{"formula": "InGaO2", "sg": "R-3m", "xc": "r²SCANh", "volume [Å³ per atom]": 12}
{"formula": "RbMoO(PO4)Cl", "sg": "P4/nmm", "xc": "r²SCAN+U", "volume [Å³ per atom]": 18}
{"formula": "TaGe2", "sg": "P6222", "xc": "PBEsol", "volume [Å³ per atom]": 16, "observed": "volume 15.79 Å³/atom (diffraction)"}
{"formula": "CsAsF4", "sg": "P21", "xc": "r2SCAN", "volume [Å³ per atom]": 21, "observed": "volume 21.10 Å³/atom (diffraction)"}
{"formula": "Gd2AuBi4", "sg": "P-4m2", "xc": "r²SCAN+rVV10", "volume [Å³ per atom]": 29}
{"formula": "Co1 Cu2 O4", "sg": "C2/m", "xc": "r²SCAN+U", "volume [Å³ per atom]": 10}
{"formula": "Ag2 Ge1 Hg1 Te4", "sg": "I-42m", "xc": "r²SCAN+rVV10", "volume [Å³ per atom]": 32}
{"formula": "As4 Be1 Mg1 Si2", "sg": "I-4", "xc": "HSE06", "volume [Å³ per atom]": 21}
{"formula": "Hf1 N6 Ta3", "sg": "P21/m", "xc": "r2SCAN", "volume [Å³ per atom]": 11}
{"formula": "Sc3Cu3Zn", "sg": "Cmcm", "xc": "r2SCAN", "volume [Å³ per atom]": 17}
{"formula": "Ag2InBSe4", "sg": "P1", "xc": "r²SCAN+rVV10", "volume [Å³ per atom]": 23}
{"formula": "Ba3 In2 Rh2", "sg": "C2/m", "xc": "r²SCAN+rVV10", "volume [Å³ per atom]": 34}
{"formula": "Np1 Pd7", "sg": "Fm-3m", "xc": "r2SCAN", "volume [Å³ per atom]": 16}
{"formula": "Ag1 Al1 Cd1 Te3", "sg": "Cc", "xc": "r2SCAN", "volume [Å³ per atom]": 32}
{"formula": "Li1 O4 Ti1 V1", "sg": "P43", "xc": "r²SCAN+U", "volume [Å³ per atom]": 10}
{"formula": "Be1 Cs1 Gd1 Te3", "sg": "Cmcm", "xc": "r2SCAN", "volume [Å³ per atom]": 36}
{"formula": "YAlO3 perovskite", "xc": "r²SCAN+rVV10", "volume [Å³ per atom]": 10, "observed": "YAlO3 (P63/mmc): volume 12.34 Å³/atom (diffraction)"}
{"formula": "Cd1 La2 O1", "sg": "Cmcm", "xc": "r2SCAN", "volume [Å³ per atom]": 24}
{"formula": "Ca4 Ni1 O6", "sg": "R-3c", "xc": "r2SCAN", "volume [Å³ per atom]": 12}
{"formula": "Ca1 P2 Sn2", "sg": "P63/mmc", "xc": "r²SCAN+rVV10", "volume [Å³ per atom]": 29}
{"formula": "Co1 Nd1 Si1", "sg": "P4/nmm", "xc": "r2SCAN", "volume [Å³ per atom]": 19}
{"formula": "Fe6 Ni5 Rh1", "sg": "Cmmm", "xc": "r2SCAN", "volume [Å³ per atom]": 12}
{"formula": "In3 O6 V1", "sg": "Ia-3", "xc": "r²SCAN+U", "volume [Å³ per atom]": 12}
{"formula": "Chevrel-phase Mo3Te4", "xc": "r²SCAN+rVV10", "volume [Å³ per atom]": 26, "observed": "volume 24.94 Å³/atom (293 K, diffraction)"}